| formula | space group | system | experimental value | functional | remark | result |
|---|---|---|---|---|---|---|
| Ti$_{2}$S | P6$_{3}$/mmc, hexagonal | on the lattice of Zr2S | unstrained Ti2S (Pnnm): resistivity = 300 μΩ cm (293 K) | DFT-PBEsol | - | bulk resistivity at room temperature 97.2 μΩ cm |
| Si$_{4}$C$_{3}$Ge | Pmm2, orthorhombic | +2% biaxial strain in the (001) plane, other dimensions held | - | r2SCAN+SOC | - | calculated bandgap 0.00 eV |
| Ge$_{3}$C | P6$_{3}$mc, hexagonal | - | - | hybrid DFT (HSE06) | - | heat of formation 0.61 eV/atom |
| Cd$_{2}$Pb$_{3}$SeTe$_{4}$ | R-3m, rhombohedral | - | - | GW (G₀W₀@r2SCAN) | - | calculated lowest direct bandgap 1.139 eV |
| Zn7Se4S2Te | Cm | - | - | DFT (r2SCAN) | - | reciprocal of the direction-averaged inverse hole effective mass 0.372 m_0; highest phonon frequency at q = 0 for the cell used in the calculation 320.9 cm-1; energy relative to the composition-weighted average of Zn$_{7}$Se$_{6}$Te and Zn$_{7}$S$_{6}$Te in their Imm2 forms 3.399 meV atom⁻¹ |
| Bi$_{2}$Sb$_{4}$O$_{8}$Te | P-1, triclinic | - | - | DFT-PBEsol | - | ε$_{s}$ 34.3 |
| Au$_{2}$RaI$_{6}$ | I4/mmm, tetragonal | - | - | PET-MAD-S 1.6 (machine-learned potential) | - | cell volume per atom 38.7 A^3/atom |
| Bi$_{2}$Ba$_{2}$O$_{2}$S$_{3}$ | C2/m, monoclinic | - | - | hybrid DFT (HSE06) | - | calculated bandgap 2.27 eV |
| Mg$_{4}$HgCdS$_{6}$ | P3m1, trigonal | - | - | r2SCANh | - | calculated lowest direct bandgap 2.152 eV |
| MgCa$_{2}$N$_{6}$C$_{6}$O$_{6}$ | R-3, rhombohedral | - | - | DFT-PBEsol | doubtful | m$_{e}$* 2.05 m_0 |
| Al$_{4}$NP$_{2}$Bi | P-4m2, tetragonal | - | - | DFT-PBEsol | - | bulk modulus B 84 GPa |
| Al$_{4}$Co$_{4}$TiTa | Cmmm, orthorhombic | - | - | DFT (r2SCAN) | - | cell volume per atom 13.4 A^3/atom |
| Ga$_{2}$SeTe$_{2}$ | Imm2, orthorhombic | +3% biaxial strain in the (001) plane | - | DFT-PBEsol | - | E$_{strain}$ 9.675 meV atom⁻¹; half-trace of the in-plane stress tensor (compression negative) 1.680 GPa |
| ordered PbS$_{0.25}$Te$_{0.75}$ | C2/m, monoclinic | -1.5% uniaxial strain along [010] | - | DFT (r2SCAN) | doubtful | average ε$_{∞}$ 20.45; polarization-averaged long-wavelength refractive index 4.522 |
| Li2CaOTe | P4/mmm | - | - | HSE12s | - | calculated lowest direct bandgap 3.080 eV |
| SnSr$_{2}$O$_{2}$SeS | Cm, monoclinic | - | - | hybrid DFT (HSE06) | - | calculated bandgap 3.07 eV |
| MgCd3Hg2S6 | P3m1 | +1.6% uniaxial strain along [11-20] | - | hybrid DFT (HSE06) | - | calculated bandgap 1.32 eV |
| LuLa$_{3}$Se$_{4}$F$_{4}$ | Imm2, orthorhombic | - | - | rev-vdW-DF2 | doubtful: it includes the strain energy of another functional's geometry | heat of formation -2.90 eV/atom |
| AlGaBP$_{3}$ | Imm2, orthorhombic | - | - | PET-MAD-S 1.6 (machine-learned potential) | - | cell volume per atom 17.2 A^3/atom |
| AuZnAl4 | I41/amd | - | - | DFT-PBEsol | - | elastic stiffness c33 140.1 GPa; elastic stiffness c44 67.94 GPa; Voigt-Reuss-Hill Poisson ratio ν$_{VRH}$ 0.268; v$_{L}$ (polycrystal) 5.328 km s⁻¹; aggregate shear-wave velocity V$_{S}$ 2.998 km s⁻¹; Θ$_{D}$ (elastic) 382.1 K |
| GaMnGe | P4/nmm, tetragonal | -0.8% uniaxial strain along [100] | unstrained GaMnGe (P4/nmm): saturation moment per atom = 0.5533 μB (4.2 K, saturation magnetization) | hybrid DFT (HSE06) | - | magnetic moment 1.26 μB per atom |
| AlAgAu$_{2}$ | Immm, orthorhombic | - | - | hybrid DFT (HSE06) | - | heat of formation -0.21 eV/atom |
| SnCa$_{3}$S$_{4}$ | P4/mmm, tetragonal | - | - | hybrid DFT (HSE06) | - | calculated density 3.230 g/cm^3; mean distance to the closest neighbouring atom 2.855 angstrom; length of lattice vector a 4.052 angstrom; unit-cell edge length c 11.50 angstrom; average of the 6 shortest interatomic distances from the Sn site 2.880 angstrom |
| SnMgN$_{2}$ | P3m1, trigonal | - | - | DFT (LDA) | without LO-TO splitting | top zone-centre optical mode 675 cm-1 |
| PtAg$_{3}$Yb$_{4}$Sb$_{4}$ | P-43m, cubic | - | - | DFT-PBEsol | - | Hill shear modulus 30.44 GPa; Young's modulus (Voigt–Reuss–Hill average) 79.72 GPa; highest phonon frequency at q = 0 for the cell used in the calculation 153.4 cm-1; energy relative to the composition-weighted average of YbPtSb and YbAgSb in their F-43m forms -14.38 meV atom⁻¹; Voigt-Reuss-Hill Poisson ratio ν$_{VRH}$ 0.309; v$_{L}$ (polycrystal) 3.380 km s⁻¹ |
| PtRu | P4/nmm, tetragonal | - | - | MS-PBEl | - | cell volume per atom 14.2 A^3/atom |
| MoSnS$_{4}$ | R3m, rhombohedral | - | - | PBEsol+DMFT | - | largest screened d-shell local moment in the paramagnetic phase 0.000 μ_B; instantaneous d-shell moment (maximum over sites) 1.758 μ_B |
| HfZrO4 | I-4m2 | -1.5% biaxial strain in the (001) plane | - | DFT (r2SCAN) | without LO-TO splitting | top zone-centre optical mode 681 cm-1 |
| MgNbRh2 | P4/mmm | - | - | PET-OMat-S (machine-learned potential) | - | cell volume per atom 15.9 A^3/atom |
| ordered GaP$_{0.2}$As$_{0.6}$Sb$_{0.2}$ | Imm2, orthorhombic | - | - | PET-MAD-S 1.6+D3(BJ) (machine-learned potential) | - | heat of formation -0.39 eV/atom |
| Ru2Ni | P-3m1 | +2.4% biaxial strain in the (0001) plane, other dimensions held | - | MS2 | - | near-Fermi-level density of states (DOS, window half-width ≈ 0.2 eV) 1.435 states/eV per atom; ⟨v$_{F}$⟩ 3.531 10⁵ m/s; E$_{strain}$ 30.82 meV atom⁻¹; half-trace of the in-plane stress tensor (compression negative) 15.42 GPa |
| Ir$_{3}$MnV$_{2}$ | P4/mmm, tetragonal | - | - | HISS | - | magnetic moment 1.34 μB per atom |